Simulation summary

SCAN+rVV10 run on SrSnPbTe3 (space group Imm2) finished: volume = 34.5 Å³ per atom
BEEF-vdW run on Li3As (space group P63/mmc) finished: volume = 15.9 Å³ per atom; vs experiment: volume 16.27 Å³/atom (diffraction)
DFT (LDA) run on Al3 Cu2 Ni1 Sc1 Y2 (space group Amm2) finished: volume = 17.1 Å³ per atom
hybrid DFT (HSE06) run on Al1 Ni1 P1 (space group P4/nmm) finished: volume = 13.0 Å³ per atom
PET-OMAD-S (machine-learned potential) run on Au1 Sn1 Ti1 Zn1 (space group Pmmm) finished: volume = 17.0 Å³ per atom
PET-MAD-S 1.6 (machine-learned potential) run on Ba1 N2 Sn1 (space group P4/nmm) finished: volume = 17.7 Å³ per atom
HSE03 run on B1 Gd2 (space group R-3m) finished: volume = 25.8 Å³ per atom
WC run on HgGaSe2 (space group R-3m) finished: volume = 21.4 Å³ per atom
DFT (r2SCAN) run on S2 Sn1 (space group Fd-3m) finished: volume = 23.7 Å³ per atom
DFT (r2SCAN) run on Mg2 S3 Te1 Zn2 (space group Amm2) finished: volume = 23.4 Å³ per atom
r2SCAN+SOC run on MgO (space group P63mc) finished: volume = 11.9 Å³ per atom; vs experiment: MgO (Fm-3m): volume 9.34 Å³/atom (296 K, diffraction)
r2SCAN+SOC run on La1 Mo1 N3 (space group Pmc21), -0.8% uniaxial strain parallel to [010] finished: volume = 13.3 Å³ per atom
r2SCAN0 run on B4 N3 P1 (space group Pm) finished: volume = 7.2 Å³ per atom
DFT (LDA) run on Cu3 Sn1 Te4 (space group I-42m) finished: volume = 26.6 Å³ per atom
DFT-PBEsol run on Bi4 Cd1 Ga4 Te1 (space group R3m), (11-20) in-plane biaxial strain of +1.5% finished: volume = 32.8 Å³ per atom
PET-OMAD-S (machine-learned potential) run on Cd1 Ga2 Sc3 (space group P4/mmm) finished: volume = 19.1 Å³ per atom